## hexagonal LuAl3 (P6_3/mmc)
r²SCAN+D4 results
average DOS within approximately ±0.2 eV of the Fermi level: 0.389 states/eV per atom

## cubic ZnCuRh4O8 (F-43m)
PW91 results
calculated bandgap: 0.00 eV

## orthorhombic GeSiO4 (Pmn2_1)
PBE results
calculated bandgap: 2.93 eV

## PbHgS2 (R3m), As substituting for S (3-fold site), 7.14% As
rev-vdW-DF2 results
calculated maximum bandgap in the neighbourhood of the Fermi energy: 0.571 eV
calculated electronic gap between occupied and empty levels: 0.000 eV

## monoclinic AlGaAs2 (Cm)
LDA results
volume per atom: 22.3 Å³/atom

## monoclinic Pd2TeS3 (P2_1)
PBE results
ρ: 6.351 g/cm3
nearest-neighbor distance averaged over all atoms: 2.447 Å
unit-cell edge length a: 6.117 Å
cell length b: 6.036 Å
c-axis lattice parameter: 6.225 Å
cell angle beta (conventional cell): 96.56 °

## Cs2ZnBr4 (Pnma), Cl substituting for Br (site 3 of 3), 1 in 16
PBE results
substitution energy E_sub: -0.29 eV

## orthorhombic tantalum(V) oxide (Ta2O5) (Pmmn), (010) facet, 13.1 Å thick film
PBEsol results
electron affinity (EA): 4.65 eV
observed: Ta2O5 (phase not stated): electron affinity = 3.2 eV

## Ca2FeO3Cl (P4/nmm), sheet, 2 layers
PBE+D3(BJ) results
nearest-neighbor distance averaged over all atoms: 2.181 Å
thickness d from the bottommost to the topmost atom: 25.55 Å
mean spacing of neighbouring layers: 13.75 Å

## monoclinic LiCoF4 (P2_1/c), (010) facet, 9.6 Å thick film
r2SCAN results
remark: not the ground state
highest spin magnetic moment among all atomic sites: 3.052 μ_B

## ferroelectric LiNbO3 (R3c), neutral Nb vacancy, 40-atom cell
LDA results
calculated maximum bandgap in the neighbourhood of the Fermi energy: 2.189 eV
calculated electronic gap between occupied and empty levels: 0.000 eV
observed: undoped LiNbO3 (trigonal, R3c): band gap = 4.0 eV

## hexagonal InSn (P6_3/mmc), (10-10) facet, 15.9 Å thick film
r2SCAN results
average DOS within approximately ±0.2 eV of the Fermi level: 0.497 states/eV per atom

## rhombohedral ScIn2GaN4 (R-3m), (11-20) facet, 8.0 Å thick film
PBEsol results
nearest-neighbor distance averaged over all atoms: 2.129 Å
separation of the film's two opposite outermost atomic planes: 6.468 Å
shortest nearest-neighbor distance: 1.992 Å

## B2 CoAl (Pm-3m), neutral Co-on-Al antisite, 32-atom cell
PBE results
average outward relaxation of the first-neighbor shell around the defect: -0.005 Å
max. displacement of host atoms: 0.026 Å

## rhombohedral TaNbCN (R3m), neutral native carbon interstitial, 28 atoms per supercell
PBEsol results
max. displacement of host atoms: 1.131 Å

## tetragonal Cu2TlSe2 (I4/mmm), (101) facet, 11.0 Å thick film
r2SCAN results
calculated bandgap: 0.00 eV

## rhombohedral PdNi (R-3m), (10-10) facet, 3.8 Å thick film
LDA results
nearest-neighbor distance averaged over all atoms: 2.424 Å
separation of the film's two opposite outermost atomic planes: 2.735 Å
shortest nearest-neighbor distance: 2.308 Å

## Hf2TiC3 (P2/m)
PBE results
E_f: -0.98 eV atom⁻¹

## Li6MgCl8 Suzuki phase, neutral chlorine monovacancy (6-fold site), 30 atoms per supercell
r2SCAN results
net spin magnetic moment per cell: 1 μ_B
highest spin magnetic moment among all atomic sites: 0.018 μ_B

## Cu, (111) film, about 8 Å thick, with Al for the outermost Cu
LDA results
work function Φ: 4.16 eV

## orthorhombic Mo2STe3 (Imm2), bismuth at the tellurium position (site 3 of 3), 8.33% Bi substitution
r²SCAN+rVV10 results
unit-cell edge length a: 3.427 Å
cell length b: 28.53 Å
c-axis lattice parameter: 5.922 Å
mean dopant-site bond length (CN = 3): 2.867 Å
relative change in volume per atom: 0.132 %

## Fe2O3 (R-3c)
AM05 results
remark: doubtful: it includes the strain energy of another functional's geometry
E_f: -1.26 eV atom⁻¹
observed: formation enthalpy = -1.711 eV/atom (298 K)

## tetragonal manganese aluminum oxide (MnAl2O4) (I4_1/amd)
HSEsol results
calculated maximum bandgap in the neighbourhood of the Fermi energy: 4.362 eV
calculated electronic gap between occupied and empty levels: 4.362 eV
highest spin magnetic moment among all atomic sites: 4.017 μ_B
observed: MnAl2O4 (spinel, Fd-3m): ordered moment = 3.58 μB (for Mn, 4.2 K, tetrahedral site, inversion 0.042, not corrected for inversion, neutron diffraction)

## rhombohedral LaIr3 (R-3m)
r2SCAN results
unit-cell edge length a: 5.392 Å
c-axis lattice parameter: 26.59 Å
ρ: 15.97 g/cm3
nearest-neighbor distance averaged over all atoms: 2.751 Å
mean bond length at the La site for 16-fold coordination: 3.296 Å
observed: a = 5.32, c = 26.34 Å (rhombohedral PuNi3 type, hexagonal setting, diffraction)

## Co3NiSi8 (I4/mmm), Fe substituting for Ni, 1 in 4
PBE results
average DOS within approximately ±0.4 eV of the Fermi level: 0.326 states/eV per atom

## hexagonal Cu3Sn (P6_3/mmc)
SevenNet-0 (machine-learned potential) results
E_f: -0.01 eV atom⁻¹
observed: Cu3Sn (orthorhombic Cu3Ti type, Pmmn): formation enthalpy = -32.8 kJ/mol

## hexagonal LaH2F (P6/mmm), neutral lanthanum monovacancy, 32-atom supercell, referenced to the pure elements
RPBE results
remark: doubtful: it includes the strain energy of another functional's geometry
E_form: 10.85 eV

## monoclinic Cd4Zn2Se3Te3 (Cm), aluminum at the cadmium position (site 4 of 4), 8.33% Al substitution
PBE results
calculated maximum bandgap in the neighbourhood of the Fermi energy: 0.446 eV
calculated electronic gap between occupied and empty levels: 0.000 eV

## marcasite iron ditelluride, neutral iron monovacancy, 24 atoms per supercell
PBEsol results
remark: doubtful: the smearing may have much effect on the result
net spin magnetic moment per cell: 0.008 μ_B
highest spin magnetic moment among all atomic sites: 0.002 μ_B

## rhombohedral Li2Sc2TeSe3 (R3m)
PBEsol results
ρ: 3.574 g/cm3
nearest-neighbor distance averaged over all atoms: 2.567 Å
unit-cell edge length a: 4.332 Å
c-axis lattice parameter: 40.16 Å
mean bond length at the Te site for 4-fold coordination: 2.641 Å
mean bond length at the Se site for 4-fold coordination: 2.599 Å

## orthorhombic SrTaNO2 (Pmc2_1), (010) facet, 11.5 Å thick film
PBEsol results
ionization energy: 5.53 eV

## corundum-type indium sesquioxide (R-3c), silicon at the indium position, 1/12 substitution
r2SCAN results
unit-cell edge length a: 5.455 Å
c-axis lattice parameter: 14.46 Å
mean dopant-site bond length (CN = 6): 1.865 Å
relative change in volume per atom: -2.609 %